DFT results

| Formula | Space group | System | observed | Method | Remark | Volume [Å³ per atom] |
|---|---|---|---|---|---|---|
| ZnGa<sub>2</sub>SnO<sub>6</sub> | R3, rhombohedral | - | - | PBEsol | - | 10.5 |
| Ti3Si2GeN8 | Cm | at 10 GPa | - | PET-OMAD-S (machine-learned potential) | - | 9.5 |
| InGa<sub>2</sub>AlP<sub>2</sub>N<sub>2</sub> | P2, monoclinic | [010] axis strained uniaxially by +2% | - | PBEsol | - | 16.4 |
| Ti<sub>6</sub>CoBi | Pm-3, cubic | under 6 GPa | - | HSEsol+SOC | - | 15.3 |
| V<sub>2</sub>Ti<sub>4</sub>C<sub>3</sub>N<sub>3</sub> | P3m1, trigonal | - | - | PBEsol | - | 9.5 |
| Pd<sub>3</sub>Ni<sub>3</sub>GeSi<sub>5</sub> | P4mm, tetragonal | [110] axis strained uniaxially by -3.6% | - | HSE12s | - | 12.7 |
| AgSn<sub>5</sub>Sb<sub>4</sub> | I4/mmm, tetragonal | - | - | PBEsol | - | 27.2 |
| Lu<sub>2</sub>ZnNi<sub>2</sub> | Immm, orthorhombic | [100] axis strained uniaxially by -1.5% | - | r2SCAN | - | 17.1 |
| ScMn2P2 | I4/mmm | - | - | r2SCAN | doubtful: it relaxed to a cell whose proportions differ from the given one's by over 8% | 13.6 |
| LaCdIn<sub>2</sub>Al<sub>4</sub> | P4/mmm, tetragonal | - | - | MS2 | - | 23.0 |
| Cu<sub>2</sub>AlInO<sub>4</sub> | R-3m, rhombohedral | - | - | PBEsol | - | 11.7 |
| ScTl3C3 | P63/mmc | - | - | r²SCAN+rVV10 | - | 16.8 |
| Pt<sub>3</sub>Ni<sub>4</sub>Ge<sub>4</sub> | P3m1, trigonal | [0001] axis strained uniaxially by +2.4% | - | PBEsol | - | 14.0 |
| Ti<sub>6</sub>Al<sub>2</sub>C | Fm-3m, cubic | - | - | PBEsol | - | 15.1 |
| MnIrCoGe | F-43m, cubic | - | - | r2SCAN | - | 13.0 |
| NbMoCr<sub>3</sub>C<sub>2</sub> | Cm, monoclinic | - | - | r²SCAN+rVV10 | - | 10.7 |
| Al<sub>5</sub>PAs<sub>3</sub>Sb | Imm2, orthorhombic | 40% unlike-species pairs, Imm2 ordering | - | HSE06 | - | 23.6 |
| Sr<sub>2</sub>Pt<sub>4</sub>AgSb<sub>3</sub> | P-4m2, tetragonal | - | - | PET-MAD-S 1.6 (machine-learned potential) | - | 22.7 |
| V<sub>3</sub>SnO<sub>8</sub> | P2, monoclinic | +2.25% (100) biaxial strain | - | PBEsol | - | 10.4 |
| Ag2HgSiSe3Te | Cm | - | - | PBEsol | - | 26.4 |
| Ba<sub>2</sub>Bi<sub>2</sub>O<sub>5</sub> | Ima2, orthorhombic | -4.5% (001) biaxial strain | - | PBEsol | - | 18.3 |
| ScSbSeTe<sub>2</sub> | R-3m, rhombohedral | - | - | r²SCAN+D3(BJ) | - | 29.2 |
| Ga2AlAs3 | Cmc21 | -1.5% uniaxial strain along [100] | - | GFN1-xTB (tight binding) | - | 23.0 |
| Cr<sub>5</sub>B<sub>3</sub> | I4/mcm, tetragonal | - | volume = 9.18 Å³/atom (diffraction) | HISS | - | 8.7 |
| SnSiO<sub>4</sub> | Cc, monoclinic | - | - | optB88-vdW | - | 16.1 |
| Al<sub>5</sub>N<sub>3</sub>Sb<sub>2</sub> | I4/mmm, tetragonal | - | - | SOGGA | doubtful: it relaxed to a cell whose proportions differ from the given one's by over 8% | 14.6 |
| Nb<sub>2</sub>NiBi | P2<sub>1</sub>/m, monoclinic | -0.5% (010) biaxial strain | - | HSEsol+SOC | - | 17.4 |
| Ba<sub>3</sub>SeO<sub>6</sub> | R-3, rhombohedral | - | - | WC | - | 15.9 |
| Cs<sub>2</sub>HI | P4/mbm, tetragonal | +1% (001) biaxial strain | - | PET-OMAD-S+D3(BJ) (machine-learned potential) | - | 37.9 |
| Cd<sub>5</sub>HgS<sub>3</sub>Te<sub>3</sub> | Cm, monoclinic | - | - | HSE06 | - | 30.2 |
| Ba<sub>2</sub>MgZnN | P4/mmm, tetragonal | - | - | r2SCAN | - | 27.6 |
| Cu<sub>2</sub>AlGaSe<sub>4</sub> | I-4, tetragonal | - | - | PBEsol | - | 21.4 |